DFT results

| formula | space group | theory | remark | bulk modulus B [GPa] | experimental value |
|---|---|---|---|---|---|
| orthorhombic Pd₅Al | Pmmn, no. 59 | r²SCAN | - | 184 | - |
| Hf3ZrSb2As2 | P-6m2 | PET-MAD-S 1.6 (machine-learned potential) | - | 110 | - |
| rhombohedral In₂Al₅P₄As₃ | R3m, no. 160 | PET-MAD-S 1.6 (machine-learned potential) | - | 70 | - |
| monoclinic BaSr₂CaTe₄ | P2/m, no. 10 | PBEsol | - | 36 | - |
| trigonal Sc₃As₂S | P3̄m1, no. 164 | r²SCAN | - | 94 | - |
| WTi2Si2C5 | R3m | PET-OMAD-S (machine-learned potential) | - | 193 | - |
| monoclinic La₃Ru₂Ge₃ | C2/m, no. 12 | PBEsol | - | 74 | - |
| rhombohedral CoSnCl₆ | R3̄, no. 148 | PBEsol | - | 31 | - |
| trigonal NaRuS₂ | P3̄m1, no. 164 | PBEsol | - | 73 | - |
| zinc-blende CdS | - | Stillinger-Weber (force field) | - | 61 | CdS (wurtzite, P63mc): bulk modulus 62 GPa (298 K) |
| cubic USb | Pm3̄m, no. 221 | PET-OMat-S (machine-learned potential) | - | 75 | bulk modulus 84 GPa (8-coordinate, high-pressure phase) |
| triclinic C₆H₁₇SbN₂O₅ | P1̄, no. 2 | MACE-MPA-0+D3(BJ) (machine-learned potential) | - | 17 | - |
| trigonal Mg₂Ti₄CN | P3̄m1, no. 164 | PET-OMAD-S (machine-learned potential) | - | 94 | - |
| monoclinic Mg₃SnPb₂As₃Sb₃ | Cm, no. 8 | PBEsol | - | 37 | - |
| tetragonal Ca₃AlO₄F | I4/mcm, no. 140 | SevenNet-l3i5 (machine-learned potential) | - | 102 | - |
| Li2HAsS4 | P1 | MACE-MPA-0 (machine-learned potential) | - | 17 | - |
| tetragonal Ti₈Ni₃Ag | P4/mmm, no. 123 | PBEsol | - | 146 | - |
| Pt3Al5 | Cmmm | EAM (force field) | doubtful: it relaxed to a cell whose proportions differ from the given one's by over 8% | 166 | - |
| tetragonal K₂HgTiSe₄ | I4̄2m, no. 121 | PBEsol | - | 26 | - |
| Hg5ZnS4TeSe | Pm | PET-MAD-S 1.6 (machine-learned potential) | - | 52 | - |
| tetragonal ordered CdSe₀.₅Te₀.₅ | P4̄m2, no. 115 | PBEsol | - | 46 | - |
| tetragonal Ti₂Co₃Al | P4/mmm, no. 123 | MACE-MPA-0 (machine-learned potential) | - | 169 | - |
| tetragonal HfPtIn₅ | P4/mmm, no. 123 | r²SCAN | - | 91 | - |
| orthorhombic ordered Hf₀.₅Ti₀.₅O₂ | Cmmm, no. 65 | r²SCAN | - | 236 | Hf0.5Ti0.5O2 (columbite-type (alpha-PbO2), disordered cations, Pbcn): bulk modulus 147 GPa (ceramic, 300 K, high-pressure x-ray diffraction) |
| NaAgI6 | P-1 | HSE06 | - | 5 | - |
| orthorhombic TiMo₅ | Cmmm, no. 65 | PET-OMat-S (machine-learned potential) | - | 226 | - |
| orthorhombic MgLuCu₂ | Cmcm, no. 63 | PBEsol | - | 56 | - |
| orthorhombic BaZn₂O₃ | Immm, no. 71 | PBEsol | - | 126 | - |
| cubic TaMn₂Ga | Fm3̄m, no. 225 | r²SCAN | - | 114 | - |
| tetragonal VMnCoGe | P4mm, no. 99 | r²SCAN | - | 235 | - |
| tetragonal Zn₄O₃S | I4̄2m, no. 121 | PBEsol | - | 123 | - |
| hexagonal RbKNaBi | P6₃mc, no. 186 | PBEsol | - | 13 | - |